Calculated properties

PdRu3SiGe3 (space group Pm); PBE; density of states N(E) averaged over approximately EF ± 0.2 eV: 0.460 states/eV per atom
hexagonal diiron silicide (space group P63/mmc, #194); LDA (remark: doubtful: the average over energy may be far from the value at the Fermi level itself, and can even change the other way); density of states N(E) averaged over approximately EF ± 0.2 eV: 1.337 states/eV per atom; spin polarization near EF: -31.54 %
orthorhombic Ni2PdFe (space group Pmm2, #25), +1.5% shear strain between [010] and [100]; PBEsol; density of states N(E) averaged over approximately EF ± 0.2 eV: 0.792 states/eV per atom; spin polarization near EF: -62.59 %; largest atomic spin magnetic moment: 3.041 Bohr magnetons; E_strained − E_unstrained: 1.079 meV per atom; τ_shear: 1.953 GPa
tetragonal CdPtSb3 (space group I4mm, #107); PBEsol; density of states N(E) averaged over approximately EF ± 0.2 eV: 0.508 states/eV per atom
tetragonal MoCSi (space group I4mm, #107), +1.6% biaxial strain in the (001) plane; r²SCAN; density of states N(E) averaged over approximately EF ± 0.2 eV: 0.674 states/eV per atom; average electron speed at the Fermi level: 4.364 10⁵ m/s; E_strained − E_unstrained: 6.399 meV per atom; avg. in-plane stress (+ = tension): 3.329 GPa
trigonal NbHf2O6 (space group P-3m1, #164), +1.5% uniaxial strain along [1-100]; PBEsol; density of states N(E) averaged over approximately EF ± 0.2 eV: 0.687 states/eV per atom; E_strained − E_unstrained: 1.261 meV per atom; applied uniaxial stress (σ > 0 for tension): 2.856 GPa
monoclinic TiZrSi2 (space group P21/m, #11); TPSS; density of states N(E) averaged over approximately EF ± 0.2 eV: 0.296 states/eV per atom
hexagonal TiHfC2 (space group P-6m2, #187); r²SCAN; density of states N(E) averaged over approximately EF ± 0.2 eV: 0.124 states/eV per atom
orthorhombic CuScKO3 (space group Imm2, #44); LDA; density of states N(E) averaged over approximately EF ± 0.2 eV: 0.167 states/eV per atom
orthorhombic Pt2Ni2Mo3W (space group Pmm2, #25); PBEsol; density of states N(E) averaged over approximately EF ± 0.2 eV: 0.803 states/eV per atom
rhombohedral Ta2CS (space group R-3m, #166), -3.6% biaxial strain in the (10-10) plane; PBEsol; density of states N(E) averaged over approximately EF ± 0.2 eV: 0.334 states/eV per atom; average electron speed at the Fermi level: 5.912 10⁵ m/s; E_strained − E_unstrained: 50.39 meV per atom; avg. in-plane stress (+ = tension): -17.00 GPa
hexagonal ReTiS4 (space group P-6m2, #187), at 2 GPa; r2SCAN+rVV10; density of states N(E) averaged over approximately EF ± 0.2 eV: 0.694 states/eV per atom
monoclinic SiGe (space group C2/c, #15); r²SCAN; density of states N(E) averaged over approximately EF ± 0.2 eV: 0.086 states/eV per atom
trigonal Ni5Fe (space group P-3m1, #164), at 8 GPa; r²SCAN; density of states N(E) averaged over approximately EF ± 0.2 eV: 1.126 states/eV per atom; spin polarization near EF: -75.12 %; largest atomic spin magnetic moment: 3.004 Bohr magnetons
orthorhombic Sn4Ir (space group Ccce, #68), -0.75% biaxial strain in the (001) plane; r2SCAN+SOC (remark: doubtful); density of states N(E) averaged over approximately EF ± 0.2 eV: 0.386 states/eV per atom
hexagonal Fe2AsBr (space group P-6m2, #187); PBE; density of states N(E) averaged over approximately EF ± 0.2 eV: 1.052 states/eV per atom; average electron speed at the Fermi level: 2.192 10⁵ m/s; spin polarization near EF: -34.42 %; largest atomic spin magnetic moment: 2.298 Bohr magnetons
beta′-ZnAu; PBEsol; density of states N(E) averaged over approximately EF ± 0.2 eV: 0.232 states/eV per atom; average electron speed at the Fermi level: 14.83 10⁵ m/s; m.p.: 823.2 K; vs experiment: melting point = 1033 K
NiFe (space group R-3m), +1.5% biaxial strain in the (0001) plane; PBEsol; density of states N(E) averaged over approximately EF ± 0.2 eV: 0.914 states/eV per atom; average electron speed at the Fermi level: 3.398 10⁵ m/s; spin polarization near EF: -57.30 %; largest atomic spin magnetic moment: 2.457 Bohr magnetons; avg. in-plane stress (+ = tension): 5.854 GPa; vs experiment: unstrained NiFe (alloy, Fm-3m): ordered moment = 2.6 μB (for Fe, neutron diffuse scattering)
tetragonal Fe2KSb2 (space group I4/mmm, #139); WC (remark: doubtful); density of states N(E) averaged over approximately EF ± 0.2 eV: 0.415 states/eV per atom
cubic ytterbium (space group Fm-3m, #225); LDA; density of states N(E) averaged over approximately EF ± 0.2 eV: 0.591 states/eV per atom; average electron speed at the Fermi level: 2.784 10⁵ m/s; structural energy difference ΔE relative to the bcc phase: 7.12 meV per atom
NiAs-type PbPt, on the lattice of PtSn; PBE; density of states N(E) averaged over approximately EF ± 0.2 eV: 0.464 states/eV per atom; average electron speed at the Fermi level: 8.206 10⁵ m/s
tetragonal AlPd3Hf2Cl2 (space group I-4m2, #119); r²SCAN; density of states N(E) averaged over approximately EF ± 0.2 eV: 0.380 states/eV per atom
monoclinic SnNiAg2 (space group Pm, #6); PBE; density of states N(E) averaged over approximately EF ± 0.2 eV: 0.403 states/eV per atom
rhombohedral NbZr3C4 (space group R-3m, #166), -2% biaxial strain in the (0001) plane; PBEsol; density of states N(E) averaged over approximately EF ± 0.2 eV: 0.268 states/eV per atom; E_strained − E_unstrained: 17.23 meV per atom; avg. in-plane stress (+ = tension): -11.38 GPa
tetragonal Al2NiTa (space group I4/mmm, #139); PBE; density of states N(E) averaged over approximately EF ± 0.2 eV: 0.819 states/eV per atom; average electron speed at the Fermi level: 2.676 10⁵ m/s
Zr2NbO6 (space group Immm); PBE; density of states N(E) averaged over approximately EF ± 0.2 eV: 0.629 states/eV per atom
cubic OsSr2GeO6 (space group Fm-3m, #225); LDA; density of states N(E) averaged over approximately EF ± 0.2 eV: 0.611 states/eV per atom; largest atomic spin magnetic moment: 0.000 Bohr magnetons
LiAu6Cd (space group P4/mmm), +4.5% shear strain between [110] and [001]; LDA (remark: doubtful); density of states N(E) averaged over approximately EF ± 0.2 eV: 0.284 states/eV per atom
PtNiSn2 (space group P-3m1); PBEsol+SOC; density of states N(E) averaged over approximately EF ± 0.2 eV: 0.462 states/eV per atom; average electron speed at the Fermi level: 7.767 10⁵ m/s
tetragonal niobium digermanide (space group I4/mmm, #139); LDA; density of states N(E) averaged over approximately EF ± 0.2 eV: 0.320 states/eV per atom; average electron speed at the Fermi level: 6.855 10⁵ m/s
tetragonal TaGeSi (space group I4mm, #107), on the lattice of WGeSi; r²SCAN; density of states N(E) averaged over approximately EF ± 0.2 eV: 0.247 states/eV per atom
tetragonal Ag3IrTi4 (space group P4/mmm, #123); SCAN; density of states N(E) averaged over approximately EF ± 0.2 eV: 1.106 states/eV per atom